When MgCdZn$_{2}$O$_{4}$ (magnesium cadmium zinc oxide) (R3m, rhombohedral) (-1.5% equibiaxial strain in (0001)) is calculated with DFT-PBE, the a-axis length is 3.289 Å, the c lattice constant is 33.68 Å, the crystallographic density D$_{x}$ is 5.233 g/cm³, the average nearest-neighbor distance is 2.007 Å, the smallest first-neighbour distance of magnesium is 1.960 Å and the longest Mg bond length in the first coordination shell is 2.003 Å.

We ran DFT-PBEsol on PtZnSi (platinum zinc silicide) (P-62m, hexagonal) (pressure: 3 GPa) and found that its a-axis length is 7.502 Å, its c lattice constant is 2.666 Å, its crystallographic density D$_{x}$ is 11.06 g/cm³, its average nearest-neighbor distance is 2.519 Å and its ⟨d⟩ from the Zn site to its 4 NNs is 2.510 Å.

When Janus SnSSe (P3m1, trigonal) (-0.8% equibiaxial strain in (0001)) is calculated with PBE+D3(BJ), the a-axis length is 3.724 Å, the c lattice constant is 5.955 Å, the crystallographic density D$_{x}$ is 5.335 g/cm³, the average nearest-neighbor distance is 2.635 Å, the smallest first-neighbour distance of selenium is 2.692 Å and the longest Se bond length in the first coordination shell is 2.692 Å.

We ran DFT-PBEsol on Hf2SrBaO6 (Amm2, #38) and found that its a-axis length is 8.262 Å, its lattice parameter b is 5.843 Å, its c lattice constant is 5.844 Å, its crystallographic density D$_{x}$ is 7.982 g/cm³ and its average nearest-neighbor distance is 2.223 Å.

When a free-standing 2D crystal of bismuth(III) chloride is calculated with DFT-PBE, the a-axis length is 7.106 Å, the average nearest-neighbor distance is 2.751 Å, the thickness t measured between outermost atomic centres is 3.136 Å, the smallest first-neighbour distance of chlorine is 2.751 Å and the longest Cl bond length in the first coordination shell is 2.751 Å.

We ran DFT-PBEsol on the Hf-Cu-Sn compound Hf$_{5}$CuSn$_{3}$ (P6$_{3}$/mcm, hexagonal) (pressure: 8 GPa) and found that its a-axis length is 8.337 Å, its c lattice constant is 5.636 Å, its crystallographic density D$_{x}$ is 12.85 g/cm³, its average nearest-neighbor distance is 2.738 Å, its smallest first-neighbour distance of hafnium is 2.613 Å and its longest Hf bond length in the first coordination shell is 2.997 Å. In the lab, Hf5CuSn3 (P63/mcm) at ambient pressure shows a = 8.51 Å (X-ray powder diffraction).

When LiAlS2 (P3m1) is calculated with DFT-PBEsol, the a-axis length is 3.765 Å, the c lattice constant is 6.418 Å, the crystallographic density D$_{x}$ is 2.066 g/cm³ and the average nearest-neighbor distance is 2.235 Å.

When Sr$_{2}$TiRuO$_{6}$ (strontium titanium ruthenium oxide) (P4/mmm, tetragonal) is calculated with DFT-PBE, the a-axis length is 3.929 Å, the c lattice constant is 7.942 Å, the crystallographic density D$_{x}$ is 5.690 g/cm³ and the average nearest-neighbor distance is 2.121 Å.

We ran DFT-PBE on L10 AuCu (P4/mmm, tetragonal) (-1% equibiaxial strain in (001)) (remark: doubtful: the k-mesh, or the interpolation on it, may be too coarse) and found that its a-axis length is 2.871 Å, its c lattice constant is 3.625 Å, its longest Cu bond length in the first coordination shell is 2.871 Å and its relative change in the (001) interplanar spacing is 1.658 %. In the lab, unstrained AuCu (P4/mmm) shows a = 2.8, c = 3.67 Å (diffraction).

When InGa$_{4}$AlP$_{6}$ (indium gallium aluminum phosphide) (R3, rhombohedral) (+1% equibiaxial strain in (0001)) is calculated with DFT-PBEsol, the a-axis length is 6.800 Å, the c lattice constant is 19.14 Å, the crystallographic density D$_{x}$ is 3.942 g/cm³, the average nearest-neighbor distance is 2.380 Å, the smallest first-neighbour distance of gallium is 2.354 Å and the longest Ga bond length in the first coordination shell is 2.406 Å.

We ran DFT-PBE on ZrNb$_{3}$N$_{4}$ (zirconium niobium nitride) (R-3m, rhombohedral) (pressure: 6 GPa) and found that its a-axis length is 3.140 Å, its c lattice constant is 30.58 Å, its crystallographic density D$_{x}$ is 8.127 g/cm³, its average nearest-neighbor distance is 2.207 Å, its smallest first-neighbour distance of niobium is 2.192 Å and its longest Nb bond length in the first coordination shell is 2.213 Å.

We ran DFT-PBEsol on BAl2N3 (P3m1) and found that its a-axis length is 2.940 Å, its c lattice constant is 7.202 Å, its crystallographic density D$_{x}$ is 3.291 g/cm³ and its average nearest-neighbor distance is 1.722 Å.